First-principles data

compound	space group	case	experimental value	functional	remark	result
AlZn(11-20) surface	R-3m	thickness t = 7.2 Å	-	DFT-PBE	-	surface formation energy 0.79 J/m^2
3C-aluminium nitride(110) surface	-	thickness t = 9.3 Å	-	DFT-PBEsol	-	surface formation energy 2.42 J/m^2
Ga4Al2As5Sb	Pm	Te substituting for Sb, 1 in 4	-	DFT (LDA)	doubtful: it includes the strain energy of another functional's geometry	substitution energy E<sub>sub</sub> -0.18 eV
AlIn<sub>2</sub>N<sub>3</sub>	P3m1	neutral vacancy on the In sublattice (VIn) (site 2 of 4), pure-element reservoirs, 36-atom supercell	-	SevenNet-l3i5+D3(BJ) (machine-learned potential)	-	defect formation enthalpy ΔH<sub>f</sub> 6.90 eV
VMoCo2Si2	Pmn21	(100) surface, 7.1 Å film	-	DFT (LDA)	doubtful: it includes the strain energy of another functional's geometry	surface formation energy 3.50 J/m^2
zirconium monogermanide	-	(10-10)-oriented film, thickness of about 10 Å, with substitution of the outermost Ge by Si	-	rev-vdW-DF2	-	theoretical bandgap energy 0.00 eV
β-gallium monoselenide	P6<sub>3</sub>/mmc	-	band gap = 2.0 eV	HSE06@PBE	-	theoretical bandgap energy 1.72 eV
calcium zirconium trioxide(11-20) surface	P3m1	thickness t = 3.5 Å	-	DFT-PBE	-	theoretical bandgap energy 3.91 eV
CoNi<sub>3</sub>Si<sub>4</sub>	-	(100)-oriented film, with a thickness of about 8 Å, orientation given in the ordered crystal's own axes	-	DFT-PBE	-	a 3.282 Å; cell parameter along the b axis 7.710 Å; average nearest-neighbor distance 2.293 Å; geometric thickness (center to center of the outermost atoms) 6.741 Å
BiSb<sub>3</sub>Se<sub>4</sub>Te<sub>2</sub>	-	Br-on-Se substitution (BrSe) (site 4 of 4) in a sheet, on 1 of 8 sublattice sites	-	hybrid DFT (HSE06)	doubtful	E<sub>vac</sub> − E<sub>F</sub> 4.52 eV
CdGeTe<sub>4</sub>Tl<sub>2</sub>(100) surface	I-42m	thickness t = 4.2 Å	-	DFT (r2SCAN)	-	theoretical minimum vertical band gap 1.076 eV
Cu3Au-type Pd<sub>3</sub>Sn(111) surface	-	thickness t = 11.5 Å	-	DFT (r2SCAN)	-	average nearest-neighbor distance 2.804 Å; slab thickness between the outermost nuclei 9.256 Å; smallest interatomic separation 2.787 Å
Bi2Te2S	R-3m	sheet, 1 layer	-	PBE+D3(BJ)	-	CBM effective mass 0.10 m_0
Cu<sub>3</sub>Sn(0001) surface	P6<sub>3</sub>/mmc	thickness t = 8.6 Å	-	DFT-PBE	-	electronic DOS in a window of about ±0.2 eV centered on the Fermi energy 0.283 states/eV per atom
indium monobismuthide(100) surface	P4/nmm	thickness t = 7.3 Å	-	SevenNet-l3i5 (machine-learned potential)	-	surface formation energy 0.34 J/m^2
As<sub>4</sub>HfMo(010) surface	Cm	thickness t = 8.4 Å	-	DFT-PBEsol	-	E<sub>vac</sub> − E<sub>F</sub> 4.50 eV